Calculated properties

Task: estimate the PET-MAD-S 1.6 (machine-learned potential) result for Cs2NaBiI6 [Fm-3m].
Answer: volume per atom 47 Å³/atom

Q: What does PET-OMat-S (machine-learned potential) give for Mg2PbSn2S5 [I4/mmm] ((001) in-plane biaxial strain of +1%)?
A: The volume per atom is 23 Å³/atom.

Q: What does RPBE give for Cu2InAlO4 [C2/m] (+1% biaxial strain in the (001) plane)?
A: The volume per atom is 13 Å³/atom.

Task: estimate the PET-OMat-S (machine-learned potential) result for Cd3SSeTe [Imm2].
Answer: volume per atom 31 Å³/atom

Task: estimate the PET-OMat-S (machine-learned potential) result for ordered VW0.5Mo0.5 [Fm-3m].
Answer: volume per atom 15 Å³/atom

Q: What does PET-MAD-S 1.6 (machine-learned potential) give for Si3As4 [I-43d]?
A: The volume per atom is 21 Å³/atom.

Task: estimate the PBE result for Sr2SnTiO6 [Fm-3m].
Answer: volume per atom 13 Å³/atom

Task: estimate the PBEsol result for In2GaYTe6 [P-6m2].
Answer: volume per atom 34 Å³/atom

Task: estimate the vdW-DF-C09 result for GaBNP [P3m1].
Answer: volume per atom 13 Å³/atom

Q: What does PBEsol give for ordered Mg0.5Zn0.5O [P-6m2] ((10-10) in-plane biaxial strain of -1%)?
A: The volume per atom is 11 Å³/atom.

Task: estimate the PBEsol result for HfZr2N3 [C2/m].
Answer: volume per atom 12 Å³/atom

Task: estimate the PBEsol result for K2NiF4-type Ca2SiO4 [I4/mmm].
Answer: volume per atom 11 Å³/atom
When Ca2SiO4 (P21/c) is measured, the volume is 14.02 Å³/atom (298 K, diffraction).